DFT results

ordered Mg0.5Zn0.5O in No. 12 by MACE-MPA-0 (machine-learned potential) → volume 10 Å³/atom
CdPbSSe in No. 160 by PET-OMAD-S (machine-learned potential) → volume 24 Å³/atom
TiReFeIr in P4mm by DFT (LDA) → volume 13 Å³/atom
LaNbO8TaY in No. 3, ε_biax = +1.5% in the (001) plane by DFT (PBEsol) → volume 13 Å³/atom
Fe7Mn in No. 187 by MEAM (force field) → volume 12 Å³/atom
IrNi2Si6 in No. 71 by PET-OMat-S (machine-learned potential) → volume 14 Å³/atom
FeLa2S6Ti in No. 225 by DFT (r2SCAN) → volume 20 Å³/atom
ordered W0.5Mo0.5Te2 in No. 187 by optB88-vdW → volume 27 Å³/atom
ordered W0.5Mo0.5Se2 in No. 164 by GFN1-xTB (tight binding) (remark: doubtful: it relaxed to a cell whose proportions differ from the given one's by over 8%) → volume 19 Å³/atom
CdO in Fm-3m by AM05 → volume 13 Å³/atom; vs measured: volume 12.94 Å³/atom (diffraction)
Ba3Sn2 in No. 96, under uniaxial strain of -0.5% in the [001] direction by DFT (r2SCAN) → volume 40 Å³/atom
NbRu4Ti2W in No. 47 by DFT (PBE) → volume 15 Å³/atom
B3C3MoNb5 in No. 156, 7.5 GPa by DFT (r2SCAN) → volume 11 Å³/atom
Hf3Zr2N5 in C2/m, -2% uniaxial strain along [100] by DFT (PBE) → volume 12 Å³/atom
AsB2Sb in No. 115, ε_biax = -2% in the (001) plane by DFT (PBE) → volume 16 Å³/atom
In3NP2 in No. 6, ε_biax = -1.6% in the (001) plane by DFT (r2SCAN) → volume 21 Å³/atom
wurtzite AsGa in No. 186, under uniaxial strain of +1.2% in the [0001] direction by MACE-MPA-0 (machine-learned potential) → volume 24 Å³/atom; vs measured: unstrained AsGa (F-43m): volume 22.59 Å³/atom (diffraction)
ordered NiGe0.25Si0.75 in No. 6, under uniaxial strain of -1% in the [010] direction by DFT (PBEsol) → volume 12 Å³/atom
InSc2AlN4 in P2/m by DFT (PBEsol) → volume 11 Å³/atom
ordered ScTa0.5Nb0.5N2 in No. 156, ε_biax = +2.4% in the (11-20) plane by DFT (PBE) → volume 11 Å³/atom
cubic Laves phase Al2Sc by PET-OMat-S (machine-learned potential) → volume 18 Å³/atom
GaLaO3 in No. 74 by DFT (PBE) → volume 12 Å³/atom; vs measured: GaLaO3 (Pnma): volume 11.74 Å³/atom (diffraction)
AsSb6SiZr10 in No. 162, under uniaxial strain of -1% in the [0001] direction by SevenNet-0 (machine-learned potential) → volume 21 Å³/atom
NiO6Si2Zn in No. 15 by DFT (PBE) → volume 11 Å³/atom